At the PBEsol+D3 level, a neutral oxygen vacancy defect (2-fold site) in O₃SiZn in C2/m, No. 12 (30-atom simulation cell, with respect to the elemental phases) (remark: doubtful: it includes the strain energy of another functional's geometry) shows a ΔEf of 6.0 eV.

According to HSE06@PBE, the layered hexagonal AlN (101̄0) surface in P6₃/mmc, No. 194 (11.5 Å thick film) has an electron affinity (EA) of 2.6 eV. Experiment gives AlN (wurtzite, P63mc) an electron affinity of 1.9 eV (298 K).

At the DFT (LDA) level, a neutral hydrogen interstitial defect in ordered HgTe₀.₅Se₀.₅ in P4̄m2, No. 115 (32-atom simulation cell, with respect to the elemental phases) (remark: doubtful: it includes the strain energy of another functional's geometry) shows a ΔEf of 0.3 eV.

According to DFT (r2SCAN), the stannite CdCu₂GeSe₄ (100) surface in I4̄2m, No. 121 (11.5 Å thick film) has an electron affinity (EA) of 4.9 eV.

At the DFT (PBEsol) level, a substitutional oxygen impurity at the nitrogen site (next to 6 Mo) in CMoNTa in P3m1, No. 156 (25% O substitution) shows an electronic DOS in a window of about ±0.4 eV centered on the Fermi energy of 0.386 states/eV per atom.

At the MACE-MPA-0 (machine-learned potential) level, FeScInS4 in Imma shows a K0 of 77 GPa.

At the DFT (PBE) level, a substitutional titanium impurity at the scandium site (site 3 of 3) in GaN₃Sc₂ in P1̄, No. 2 (on 1 of 8 sublattice sites) shows a substitutional energy of 0.7 eV.

At the DFT (PBEsol) level, a substitutional aluminum impurity at the silicon site (site 2 of 3) in Ge₆Si₅Sn in Pmm2, No. 25 (on 1 of 10 sublattice sites) shows a cell length a of 3.996 Å, a cell length b of 11.97 Å, a cell length c of 5.684 Å, a mean distance between the dopant and its 4 nearest neighbours of 2.459 Å and a ΔV_atom/V_atom of 0.898 %.

At the DFT (PBE) level, ZrWSi in P-62m shows an electronic DOS in a window of about ±0.4 eV centered on the Fermi energy of 0.821 states/eV per atom.

According to PET-OMAD-S (machine-learned potential), the Si₂WZr (010) surface in Pmc2₁, No. 26 (10.0 Å thick film) has a specific surface energy of 2.2 J/m^2.

At the DFT (r2SCAN) level, the (010) surface of CaMgSi in Pnma (8.8 Å film) (remark: doubtful: it includes the strain energy of another functional's geometry) shows a specific surface energy of 1.1 J/m^2.

According to SCAN, a substitutional bromine impurity at the tellurium site in NiAs-type CrTe in P6₃/mmc, No. 194 (16.7% Br substitution) has an electronic DOS in a window of about ±0.4 eV centered on the Fermi energy of 0.359 states/eV per atom, a spin polarization near EF of 98.71 %, a total magnetic moment per cell of 25 Bohr magnetons and a maximum site-projected spin moment of 4.060 Bohr magnetons.

According to DFT (PBEsol), zinc-blende InP in F-43m has an average volume per atom of 25 A^3/atom. Measurements on it find a volume of 25.03 Å³/atom (diffraction).

According to DFT (PBEsol), the (11-20) surface of PbSnO2 in R3m (5.7 Å film) has an electron affinity (EA) of 3.4 eV.

At the AM05 level, a neutral N interstitial in rock-salt ScN in Fm-3m (32-atom cell) (remark: doubtful) shows an electronic DOS in a window of about ±0.4 eV centered on the Fermi energy of 0.141 states/eV per atom.

At the DFT (r2SCAN) level, AlTh₂ in I4/mcm, No. 140 shows an average volume per atom of 28 A^3/atom.